How well do first-principles methods describe SrCo2Ge2 (I4/mmm)?

Lattice constant a: expt.: 4.075 Å (polycrystal, powder X-ray diffraction); 4.08 Å | calculated: r2SCAN 3.987 Å; PBEsol 3.975 Å
Lattice constant c: expt.: 10.65 Å | calculated: PBEsol 10.71 Å; r2SCAN 10.98 Å